DFT results

compound; space group; case; functional; remark; result; measured
LuInB₂O₆; R-3; -; HSEsol; -; calculated min. direct gap 5.982 eV; -
SrPb₂Br₅Cl; Cm; -; DD-r2SCANH; -; calculated min. direct gap 5.346 eV; -
two-layer pseudowollastonite (CaSiO₃); -; uniaxially strained by +2.4% along [001]; optB88-vdW; -; calculated min. direct gap 4.831 eV; -
LaTaN2Se; P4mm; -; SCAN+rVV10; -; calculated min. direct gap 0.929 eV; -
BiCuOTe; P4/nmm; -; HSE06; -; calculated min. direct gap 0.756 eV; -
In₃GaSe₃S; Cm; -; rVV10; -; calculated min. direct gap 0.182 eV; -
Fr₂K₃I₂Br₃; C2/m; -; PBEsol; -; calculated min. direct gap 3.676 eV; -
Sn₂TiO₄; P-3m1; -; evGW0@r2SCAN; -; calculated min. direct gap 3.132 eV; Sn2TiO4 (P42/mbc): optical gap = 1.5 eV (roughly, the onset of the photovoltage, at an unstated temperature, by surface photovoltage spectroscopy, on a powder)
AgLiCdSiS₄; I-4; -; HSE06; -; "calculated min. direct gap 3.124 eV; orientationally averaged effective hole mass (harmonic average) 1.085 mₑ; G_H 20.48 GPa; Young's modulus E in the Hill approximation 54.18 GPa; stiffness matrix element C11 74.21 GPa; stiffness matrix element C12 48.33 GPa"; -
In₂Al₅P₃As₄; R3m; -; LDA; -; calculated min. direct gap 1.435 eV; -
Sc₂InN₃; P-3m1; under 2 GPa; PBEsol; -; calculated min. direct gap 2.053 eV; -
Pb2ZnI6; P-31m; on the lattice of Pb2CdI6; rVV10; -; calculated min. direct gap 2.092 eV; -
CdZn₆S₇; R3m; -; HSE06; -; calculated min. direct gap 2.764 eV; -
Be4SO3; Amm2; +2% biaxial strain in the (001) plane; LDA; -; calculated min. direct gap 2.938 eV; -
InGaB₂N₄; Amm2; -; DD-RSH-CAM; -; calculated min. direct gap 3.549 eV; -
Ga₄As₃Sb; P3m1; -; B1WC; -; calculated min. direct gap 0.223 eV; GaAs0.75Sb0.25 (alloy, F-43m): band gap = 1.08 eV (film, 300 K, photoemission)
stannite Cu₂CdGeSe₄; -; (001) in-plane biaxial strain of -3.6%; HSE06; -; "calculated min. direct gap 0.998 eV; energy relative to the unstrained structure 15.04 meV per atom; average in-plane normal stress (+ tensile, − compressive) -2.874 GPa"; unstrained Cu2CdGeSe4 (α, stannite type, I-42m): band gap = 1.2 eV
SrAl₂Te₄; I422; (001) in-plane biaxial strain of -1.5%; HSE06; -; calculated min. direct gap 2.301 eV; -
MgHg₂Zn₂Se₅; I-4m2; -; HSE06; -; calculated min. direct gap 1.389 eV; -
ZrAuIn; F-43m; -; HSE06; -; calculated min. direct gap 0.888 eV; -
BrF₅; Cmc2₁; under 1.5 GPa; HISS; -; calculated min. direct gap 6.013 eV; -
Hf₄S₅Te₃; Pm; uniaxially strained by +1.6% along [100]; HISS+SOC; doubtful; calculated min. direct gap 0.585 eV; -
CaGe4O9; C2; +1% biaxial strain in the (010) plane; PBE0-1/3; -; calculated min. direct gap 6.702 eV; -
Ba₃MoO₆; C2/m; (001) in-plane biaxial strain of +1.5%; HISS+SOC; -; "calculated min. direct gap 4.404 eV; energy relative to the unstrained structure 2.635 meV per atom; average in-plane normal stress (+ tensile, − compressive) 1.685 GPa"; -
CaBr₂; Fm-3m; -; optB88-vdW; -; calculated min. direct gap 3.789 eV; -
cubic ZnTe; -; -; GW (G₀W₀@PBEsol); -; calculated min. direct gap 2.142 eV; band gap = 2.26 eV (cubic, 300 K)
hexagonal diamond Si; P63/mmc; +2% biaxial strain in the (11-20) plane, other dimensions held; SCC-DFTB (tight binding); -; calculated min. direct gap 0.738 eV; unstrained Si (Fd-3m): smallest direct gap = 3.5 eV (298 K, at zone centre)
CsRbIn₂Br₆; Cm; -; DSH; -; calculated min. direct gap 5.242 eV; -
Mg₄Se₃Te; Cm; -; HSE06; -; calculated min. direct gap 2.922 eV; -
Rb₄AgH₅; R-3m; -; GW (G₀W₀@r2SCAN); -; calculated min. direct gap 3.029 eV; -
MgGa4O7; C2/c; at 3 GPa; DD-r2SCANH; -; calculated min. direct gap 6.322 eV; -
YInS₂; R-3m; -; WC; -; calculated min. direct gap 1.628 eV; -